Calculated properties

| Formula | Space group | Case | Functional | Remark | Result | measured |
|---|---|---|---|---|---|---|
| CrSnInF6 | P3 | - | TM | - | conduction-band effective mass 1.17 m_0 | - |
| Pb2TeSe6 | C2/m | - | r2SCAN+rVV10 | - | ρ_calc 6.774 g cm⁻³; nearest-neighbor distance averaged over all atoms 2.706 angstrom; lattice parameter a 13.79 angstrom; b lattice parameter 4.018 angstrom; unit-cell parameter c 8.987 angstrom; β (conventional cell) 90.08 deg | - |
| Zn2CdMg2O5 | R-3m | - | PET-MAD-S 1.6 (machine-learned potential) | - | second-order elastic constant C44 69.80 GPa; Voigt-Reuss-Hill Poisson ratio ν_VRH 0.291; longitudinal acoustic velocity (polycrystalline average) 6.680 km s⁻¹; transverse wave speed cT in a polycrystalline solid 3.628 km s⁻¹; Debye temperature ΘD from the average sound velocity 555.8 K | - |
| wolframite-type TaScO4 | - | - | revPBE0+SOC | - | calculated VBM–CBM gap 6.63 eV | - |
| ScSbO4 | P2/c | - | SevenNet-l3i5+D3(BJ) (machine-learned potential) | - | bulk elastic modulus 162 GPa | - |
| CaF2-type Al2Pt | - | uniaxial [111] strain of +2.4% | MEAM (force field) | - | average volume per atom 17.9 A^3/atom | unstrained Al2Pt (Fm-3m): volume 17.20 Å³/atom (diffraction) |
| TlBaLiSb2 | I-4m2 | - | HSE06 | - | calculated VBM–CBM gap 0.00 eV | - |
| Ti2CSi | Pmn21 | - | PBEsol | - | Debye temperature ΘD from the average sound velocity 680.1 K | - |
| SiH3Br | Cmc21 | - | evGW@r2SCAN | - | calculated Eg^dir 8.900 eV | - |
| S | Cmcm | at 8 GPa | TPSSh | - | calculated VBM–CBM gap 0.94 eV | S (native sulfur, Fddd) at ambient pressure: band gap 2.6 eV (approximate) |
| ZnPtTi | P4/nmm | - | PBEsol | - | average volume per atom 15.3 A^3/atom | - |
| NbVP2 | P-3m1 | - | PBEsol | - | E_form -0.97 eV atom⁻¹ | - |
| rhombohedral Al4C3 | R-3m | - | PBEsol0 | - | lowest optical-branch frequency at the BZ center (negative for an imaginary mode) 177.8 cm-1 | - |
| CrB-type ZrSi | - | uniaxial [010] strain of -1.2% | PET-OMat-S (machine-learned potential) | - | strain energy 2.406 meV per atom; axial stress under uniaxial loading (tensile positive) -3.655 GPa | - |
| AlGa3PAsSb2 | Pm | - | r²SCAN | - | E_form -0.33 eV atom⁻¹ | - |
| GaInSc4N6 | C2/m | - | PET-OMat-S (machine-learned potential) | without LO-TO splitting | top zone-centre optical mode 609 cm-1 | - |
| CoW | Pmma | +1.5% biaxial strain parallel to (001), zero out-of-plane strain | PBEsol | without LO-TO splitting | top zone-centre optical mode 256 cm-1 | - |
| Al4Cu3Ni | P4/mmm | - | r2SCAN+rVV10 | - | average volume per atom 12.5 A^3/atom | - |
| Cd2Be2SeTe3 | Fmm2 | - | r²SCAN | - | direction-averaged hole mass mh (harmonic mean) 0.292 m_0 | - |
| Au3ZnTa4Zr4 | I4mm | - | r2SCAN+D3(BJ)-ATM | - | density of states within about 0.4 eV of the Fermi energy 0.791 states/eV per atom | - |
| AlRuZr4C2 | P-6m2 | - | vdW-DF3-opt2 | - | density of states within about 0.2 eV of the Fermi energy 0.621 states/eV per atom | - |
| CuAg2Mo2 | I4mm | uniaxial [001] strain of +0.8% | r²SCAN | - | lowest optical-branch frequency at the BZ center (negative for an imaginary mode) 75.93 cm-1 | - |
| LaScCo4Ni2C2 | I4/mmm | - | r²SCAN | - | density of states within about 0.4 eV of the Fermi energy 0.634 states/eV per atom; highest Γ-point phonon frequency of the simulation cell 652.8 cm-1 | - |
| Ag2Cu2CaBa | P-3m1 | - | r²SCAN | doubtful | c-axis Drude plasma frequency 2.842 eV; ρ0λ along c 34.42 10⁻¹⁶ Ω m² | - |